crystal  symmetry  case  theory  volume [Å³/atom]  expt.
antiperovskite Fe3GaC  -  -  OFR2  11  -
Sr2La2O5  #64  -  r²SCAN+rVV10  16  -
In2S  R-3m  -  r²SCAN+rVV10  25  -
Ti3O  #167  NM calculation  r2SCAN  14  Ti3O (P-31c): volume 13.72 Å³/atom (diffraction)
delafossite LuAgO2  R-3m  -  r²SCAN+rVV10  15  -
Sn4SiSe6  #9  -  r²SCAN+rVV10  30  -
Sr7Bi23O40  #12  -  r²SCAN+rVV10  18  -
MnFe2  Cmcm  -  r2SCAN  13  -
GeSiTe3  #2  -  r²SCAN+rVV10  35  -
YIrGe  #62  -  r²SCAN+rVV10  18  -
Mg3Nb6O11  #164  -  HSE06  12  volume 11.80 Å³/atom (diffraction)
Cd2SnSiN4  Pmn21  -  HSE06  14  -
MgBeSi2P4  I-4  -  HSE06  19  -
TaRuSi  Ima2  -  r2SCAN  15  -
CdZnTe2  I-42d  -  HSE06  32  -
monocalcium aluminate  #11  -  B3LYP  11  CaAl2O4 (P21/c): volume 12.73 Å³/atom (diffraction)
Nd2MgGe2  P4/mbm  -  r2SCAN  24  -
CoPd2F9  #147  -  r2SCAN  12  -
Sr2Ga3Al  P-6m2  -  r2SCAN  26  -
thallium indium disulfide-III  -  -  r2SCAN  24  volume 23.63 Å³/atom (diffraction)
Ba3Ag3Zn  #63  -  r2SCAN  32  -
strontium zirconium selenide  #62  -  r2SCAN  26  -
Sc3Mg2Pd3  P4/mmm  -  r2SCAN  19  -
SnIrSe  P21/c  -  r2SCAN  20  -
Nb3WSe8  #6  -  optB86b-vdW  21  -
Tb4N3  #139  -  r2SCAN  17  -
Cd2ZnS3  #36  -  HSE06  23  -
Ra3Sc4O9  #166  -  r2SCAN  15  -
Sr4Nb2O9  P63/m  -  HSE06  16  -
CaUPt2Ge2  #44  -  r2SCAN  20  -
CeVO4F  #12  -  r²SCAN+U  16  -
1T-GeTe2  P-3m1  -  r²SCAN+rVV10  28  -